First-principles data

Crystal, Symmetry, Theory, Result, experimental value
Ti2TaWN2, #99, PET-OMat-S (machine-learned potential), G_VRH 91.45 GPa; modulus of elasticity (Hill average) 239.7 GPa; elastic stiffness constant C11 371.7 GPa; elastic stiffness constant C12 217.9 GPa; elastic stiffness constant C13 147.6 GPa; elastic stiffness constant C33 228.7 GPa, -
Mg8SnGe3, #221, GGA-PBEsol, G_VRH 38.10 GPa; modulus of elasticity (Hill average) 91.36 GPa; highest phonon frequency at q = 0 for the cell used in the calculation 326.6 cm^-1; Mg2Ge–Mg2Sn mixing energy (Fm-3m endmembers as reference) 11.87 meV/atom; Voigt-Reuss-Hill Poisson ratio ν_VRH 0.199; polycrystalline longitudinal sound velocity 5.563 km s⁻¹, -
LaScP2, #123, PET-OMAD-S (machine-learned potential), G_VRH 33.51 GPa; modulus of elasticity (Hill average) 87.60 GPa; highest phonon frequency at q = 0 for the cell used in the calculation 294.2 cm^-1; LaP–ScP mixing energy (Fm-3m endmembers as reference) 164.7 meV/atom; Voigt-Reuss-Hill Poisson ratio ν_VRH 0.307; polycrystalline longitudinal sound velocity 5.212 km s⁻¹, -
wurtzite cadmium oxide, -, PET-OMAD-S (machine-learned potential), G_VRH 13.02 GPa; modulus of elasticity (Hill average) 37.47 GPa; elastic stiffness constant C11 129.9 GPa; elastic stiffness constant C12 102.9 GPa; elastic stiffness constant C13 93.01 GPa; elastic stiffness constant C33 101.6 GPa, -
hcp magnesium, -, MEAM (force field), G_VRH 18.91 GPa; modulus of elasticity (Hill average) 48.46 GPa; elastic stiffness constant C11 63.08 GPa; elastic stiffness constant C12 26.05 GPa; elastic stiffness constant C13 21.24 GPa; elastic stiffness constant C33 69.73 GPa, "shear modulus 17.2 GPa (293 K, isotropic aggregate), Young's modulus 44 GPa (hcp, 293 K), C11 59.5 GPa (hexagonal, single crystal, 298 K), C12 25.7 GPa (single crystal), C13 21.7 GPa (hexagonal, single crystal, 293 K, ultrasonic), C33 61.7 GPa (experimental value quoted from the AIP Handbook)"
ZnH2O2, #164, PBE+D3(BJ), G_VRH 33.09 GPa; modulus of elasticity (Hill average) 83.75 GPa; elastic stiffness constant C11 144.8 GPa; elastic stiffness constant C12 70.68 GPa; elastic stiffness constant C13 22.16 GPa, -
Li2CuSb, #216, PET-OMat-S (machine-learned potential), G_VRH 28.49 GPa; modulus of elasticity (Hill average) 72.53 GPa; elastic stiffness constant C11 68.30 GPa; elastic stiffness constant C12 45.73 GPa; elastic stiffness constant C44 51.97 GPa; Voigt-Reuss-Hill Poisson ratio ν_VRH 0.273, -
In2AlP2As, #119, PET-OMat-S (machine-learned potential), G_VRH 32.94 GPa; modulus of elasticity (Hill average) 83.95 GPa; elastic stiffness constant C11 113.8 GPa; elastic stiffness constant C12 26.66 GPa; elastic stiffness constant C13 47.21 GPa; elastic stiffness constant C33 88.51 GPa, -